DFT results

CaF2-type NiSi₂, Ru replacing Ni, 1 out of 8 / PET-OMat-S (machine-learned potential) / substitution energy: -0.18 eV
SnWO₅ in Cm, Hf replacing Sn (site 2 of 3), 1 out of 6 / r2SCAN meta-GGA / cell parameter a: 12.52 Å / lattice parameter b: 7.133 Å / unit cell dimension c: 7.167 Å / average of the 5 shortest interatomic distances from the doping site: 2.053 Å / relative change in volume per atom: -0.152 %
ordered Cd₀.₆Hg₀.₂Zn₀.₂Te in R3m / GGA-PBE / cell parameter a: 4.622 Å / unit cell dimension c: 56.75 Å / ρ: 5.889 g/cc / mean nearest-neighbor separation: 2.811 Å / min. internuclear distance: 2.683 Å
bcc Fe in Im-3m / GGA-PBE / N(E) within ~0.4 eV of E_F: 0.933 states/eV per atom / spin polarization near the Fermi level: 30.02 % / largest single-site spin moment (m_max): 2.097 μB; vs measured: ordered moment = 2.18 μB (for Fe, net of 3d and 4s parts, neutron diffraction)
In₂AlN₃ in Cmc2₁, neutral interstitial H atom, 24-site supercell, all Δμ = 0 relative to the elemental phases / DFT-LDA (remark: doubtful: it includes the strain energy of another functional's geometry) / formation enthalpy: 0.92 eV
CoNi in P4/mmm / LDA (VWN) / N(E) within ~0.2 eV of E_F: 1.204 states/eV per atom / spin polarization near the Fermi level: -71.05 % / largest single-site spin moment (m_max): 1.646 μB; vs measured: CoNi (alloy, Fm-3m): ordered moment = 1.8 μB (for Co, neutron diffuse scattering)
dhcp Al in P63/mmc, (0001) surface, 11.8 Å film / DFT-LDA (remark: doubtful: it includes the strain energy of another functional's geometry) / surface formation energy: 0.99 J/m^2; vs measured: Al (phase not stated): mean surface energy = 1.08 J/m² (at melting point)
MoVS₄ in P-6m2, neutral vanadium vacancy, 24-atom simulation cell / DFT-LDA / N(E) within ~0.4 eV of E_F: 0.303 states/eV per atom
pyrite-type RuO₂, (110) surface, slab thickness = 6.8 Å / GGA-PBEsol / workfunction: 4.90 eV; vs measured: RuO2 (P42/mnm): work function = 5 eV
In₂AlNP₂ in P3m1, (11-20) surface, slab thickness = 5.8 Å / GGA-PBEsol / electron affinity (EA): 4.51 eV
β-AgMgSb, neutral Mg-on-Ag antisite defect, 24-atom simulation cell / WC / N(E) within ~0.4 eV of E_F: 0.280 states/eV per atom
TaC in P6₃mc / GGA-PBEsol / E_f: -0.03 eV per atom; vs measured: TaC (Fm-3m): formation enthalpy = -146.4 kJ/mol (single crystal, 298 K)
fcc Ir in Fm-3m / GGA-PBE / cell parameter a: 3.872 Å / ρ: 21.99 g/cc / mean nearest-neighbor separation: 2.738 Å / average distance from Ir to its 12 nearest neighbors: 2.738 Å; vs measured: a = 3.84 Å (fcc, 298 K), density = 22.4 g/cm³ (fcc, 293 K)
La₅Sn₃I in P6₃/mcm / DFT-LDA (remark: doubtful: it includes the strain energy of another functional's geometry) / E_f: -0.93 eV per atom
KLi₃PbO₄ in P-1 / r2SCAN meta-GGA / cell volume per atom: 12.3 Å3/atom; vs measured: volume = 12.34 Å³/atom (diffraction)
NbMoCr₂N₂ in P4mm, (110) surface, slab thickness = 6.4 Å / DFT-LDA (remark: doubtful) / N(E) within ~0.2 eV of E_F: 0.799 states/eV per atom
Pt₃TeSe₅ in P3m1, Al replacing Pt (site 2 of 3), 1 out of 12 / r²SCAN+D3(BJ) / cell parameter a: 3.783 Å / unit cell dimension c: 15.53 Å / average of the 6 shortest interatomic distances from the doping site: 2.567 Å / relative change in volume per atom: -0.185 %
LaNi2As2 in P4/nmm, (100) surface, 8.5 Å film / PET-OMat-S (machine-learned potential) / surface formation energy: 0.88 J/m^2
hcp Hf in P63/mmc / GGA-PBE / cell parameter a: 3.201 Å / unit cell dimension c: 5.054 Å / ρ: 13.22 g/cc / mean nearest-neighbor separation: 3.131 Å / min. internuclear distance: 3.131 Å; vs measured: a = 3.195, c = 5.051 Å (α), density = 13.28 g/cm³ (hexagonal, 293 K)
ZrSSe in P3m1 / rSCAN (remark: doubtful: it includes the strain energy of another functional's geometry) / E_f: -1.69 eV per atom
KNaSe in Pnma, Cd substituting for Na, 25% Cd / GGA-PBE / computed widest DOS gap near the Fermi level E_F: 0.988 eV / computed energy gap between occupied and unoccupied states: 0.000 eV
BeGeAs₂ in R3m, (11-20) surface, slab thickness = 7.6 Å / r2SCAN meta-GGA / ionisation energy: 5.17 eV
TiTaRu2 in P4/mmm, (110) surface, 8.7 Å film / rev-vdW-DF2 (remark: doubtful: it includes the strain energy of another functional's geometry) / surface formation energy: 2.56 J/m^2
arsenopyrite FeAsS / HSE06 hybrid DFT / computed electronic band gap: 1.52 eV; vs measured: band gap = 0.78 eV